Computed values

[PBE] SSeSn2 (R-3m), -1% biaxial strain in the (10-10) plane: lowest optical phonon at the zone centre (negative if imaginary) = -47.04 cm⁻¹
[AM05] Sb2Se3V3 (P-62m), +2.4% uniaxial strain along [0001]: density of states within about 0.2 eV of the Fermi level = 0.856 states/eV per atom, spin polarisation near the Fermi level = 52.54 %, largest spin moment on one atom = 1.053 μB
[PBE] C3GeRu4 (R3m): density = 8.226 g/cm³, mean distance to the nearest neighbour = 2.009 Å, lattice constant a = 6.194 Å, lattice constant c = 9.350 Å, mean distance from the C site to its 13 nearest neighbours = 2.850 Å
[PBE] GaInO4Zn (R3m), -0.75% uniaxial strain along [1-100]: energy relative to the unstrained cell = 0.347 meV/atom, uniaxial stress, positive in tension = -1.111 GPa
[r²SCAN] cubic perovskite F3KMg, +2% biaxial strain in the (001) plane: calculated band gap = 8.0 eV
[PBE] Al2AsGa2P3 (R3m): shear modulus (Hill average) = 46.73 GPa, Young's modulus (Hill average) = 116.3 GPa, elastic constant C11 = 146.6 GPa, elastic constant C12 = 45.14 GPa, elastic constant C13 = 35.87 GPa
[GLLB-SC] AlCu2GaSe4 (I-4), -1.5% uniaxial strain along [100]: electron effective mass = 0.12 m_e
[PBE0@PBE] CdF2 (P4_2/mnm), -2.4% biaxial strain in the (001) plane: calculated smallest direct gap = 5.651 eV [experiment: unstrained CdF2 (Fm-3m): smallest direct gap = 8.4 eV]
[rev-vdW-DF2] Al5N6Y (P-3m1), at 4 GPa: volume = 9 Å³/atom
[HSE06@PBE] FeSi-type RuSi (P213), -3% uniaxial strain along [111] (remark: doubtful: the step to a band edge, which was taken from another method's bands, may not hold here): calculated band gap = 0.3 eV [experiment: unstrained RuSi (P213): band gap = 0.31 eV (activated resistivity)]
[PBEsol] O6Pb3Ti (P4/mmm): formation energy = -1.6 eV/atom
[HSE06@PBE] O3PbZr (Amm2), +3% biaxial strain in the (100) plane: calculated band gap = 3.7 eV
[PBE] Al6CoCu2Mn3 (P2/m), at 4.5 GPa: lattice constant a = 6.975 Å, lattice constant b = 2.797 Å, lattice constant c = 8.385 Å, density = 5.683 g/cm³, mean distance to the nearest neighbour = 2.509 Å, mean distance from the Co site to its 12 nearest neighbours = 2.591 Å
[PBE] wurtzite BP (P63mc), +1% biaxial strain in the (0001) plane: strain normal to the (0001) plane = -0.097 %
[PBEsol] BaO6SrTi2 (Amm2): density = 5.625 g/cm³, mean distance to the nearest neighbour = 2.073 Å, lattice constant a = 7.861 Å, lattice constant b = 5.589 Å, lattice constant c = 5.599 Å, mean distance from the Ti site to its 6 nearest neighbours = 1.976 Å
[MACE-MPA-0 (machine-learned potential)] Ge3N2O3 (Cmc21): volume = 11 Å³/atom